alpha-WO$_3$ in P4/ncc, under biaxial strain of +1.2% in the (001) plane by r²SCAN → unit-cell parameter a 5.283 Å, cell parameter along the c axis 7.910 Å, theoretical density 6.975 g cm⁻³, avg. NN distance r$_{NN}$ 1.821 Å, minimum distance from W to its nearest neighbors 1.741 Å, longest W bond length in the first coordination shell 1.900 Å [experiment: unstrained WO3 (P4/ncc): a = 5.288, c = 7.863 Å (diffraction); unstrained WO3 (monoclinic, P21/c): density = 7.2 g/cm³]
PbRuSe4 in Cmmm by GGA-PBE → unit-cell parameter a 8.886 Å, b 8.967 Å, cell parameter along the c axis 4.064 Å, theoretical density 6.401 g cm⁻³, avg. NN distance r$_{NN}$ 2.548 Å
FeCo$_2$Te$_4$ in C2/m by GGA-PBE → unit-cell parameter a 12.53 Å, b 3.865 Å, cell parameter along the c axis 6.663 Å, theoretical density 8.175 g cm⁻³, avg. NN distance r$_{NN}$ 2.565 Å, cell angle beta (conventional cell) 120.5 degrees
ordered Sn$_{0.75}$Si$_{0.25}$O$_2$ in Immm, under biaxial strain of +0.75% in the (001) plane by GGA-PBEsol → unit-cell parameter a 6.214 Å, b 6.606 Å, cell parameter along the c axis 6.550 Å, theoretical density 6.325 g cm⁻³, avg. NN distance r$_{NN}$ 1.909 Å, minimum distance from O to its nearest neighbors 1.822 Å